δ2-molybdenum mononitride; PET-MAD-S 1.6 (machine-learned potential); volume 10 Å³/atom; vs measured: MoN (P63mc): volume 10.01 Å³/atom (diffraction)
Al₂CuCo (110) [P4/mmm, #123], 8.2-Å-thick slab; DFT (LDA); density of states within about 0.2 eV of the Fermi level 0.584 states/eV per atom; largest spin moment on one atom 0.006 μB
NiCoFe₂ (110) [P4/mmm, #123], 8.1-Å-thick slab; DFT (LDA); work function 5.1 eV
AuCu3Sn4 [P-3m1], Mn substituting for Cu (next to 1 Au, 1 Cu and 6 Sn), 1 in 12; r²SCAN+rVV10; density of states within about 0.4 eV of the Fermi level 0.321 states/eV per atom; spin polarisation near the Fermi level -8.64 %; net spin moment of the cell 3.428 μB; largest spin moment on one atom 3.296 μB
Ga₂TeSe [P3m1, #156]; GLLB-SC; mean electron mass 0.11 m_e
Al₅Ag [C2/m, #12], substitutional Sn impurity at the Al site (next to 2 Ag and 10 Al), substituted fraction x = 1/30; DFT-PBEsol; density of states within about 0.4 eV of the Fermi level 0.367 states/eV per atom
In2AlNP2 [P3m1], (11-20) surface, 5.8 Å film; DFT-r2SCAN; electron affinity 4.4 eV
ilmenite-type magnesium metastannate; DFT (LDA); volume 11 Å³/atom